At the DD-RSH-CAM+SOC level, tetragonal ordered ZnSn₀.₅Si₀.₅As₂ (space group I4̄, #82) shows a calculated band-gap energy of 1.3 eV.
According to DFT (r2SCAN), BaSi2 (space group P4332) has a mean atomic volume of 26 Å³ per atom. When BaSi2 (P-3m1) is measured, the volume is 25.20 Å³/atom (diffraction).
At the PET-OMat-S (machine-learned potential) level, rhombohedral C₂N₂VZr₃ (space group R3̄m, #166) (remark: not the ground state) shows a bulk modulus of 224 GPa.
According to DFT (r2SCAN), tetragonal AlCaGa₃ (space group I4mm, #107) (under 2 GPa) has a mean density of states in a window of roughly ±0.2 eV centred on E_F of 0.169 states/eV per atom.
At the PBEsol+DMFT level, cubic Co₂MnPb (space group Fm3̄m, #225) shows a calculated band-gap energy of 0.0 eV.
According to DFT (r2SCAN), orthorhombic CSi₆Sn₃ (space group Imm2, #44) (under 2 GPa) has a mean atomic volume of 21 Å³ per atom.
At the DFT (r2SCAN) level, CsNbCl6 (space group R-3) (at 6 GPa) shows a lowest Γ-point phonon frequency excluding acoustic modes (imaginary reported as negative) of 79.29 cm^-1.
At the hybrid DFT (HSE06) level, tetragonal Mg₅O₂Te₃ (space group I4̄m2, #119) shows a calculated band-gap energy of 2.0 eV.
At the DFT (r2SCAN) level, RbLiTe (space group P-6m2) shows a mean atomic volume of 35 Å³ per atom.
According to DFT (r2SCAN), monoclinic ordered Mg₀.₂₅Cd₀.₂₅Zn₀.₅Te₀.₂₅S₀.₇₅ (space group Cm, #8) has a harmonic mean of the directional hole effective masses of 0.419 m_e, a maximum zone-centre phonon frequency ω_max of the modelled cell of 328.0 cm^-1 and a formation energy referenced to the P4̄2m phases of MgCdZn₂S₄ and MgCdZn₂Te₄ of 44.51 meV per atom.
At the DFT-PBEsol level, In2SeS (space group R3m) shows a mean atomic volume of 24 Å³ per atom.
According to DFT-PBEsol, orthorhombic CuRu₂Sc₃ (space group Cmmm, #65) has a calculated band-gap energy of 0.0 eV.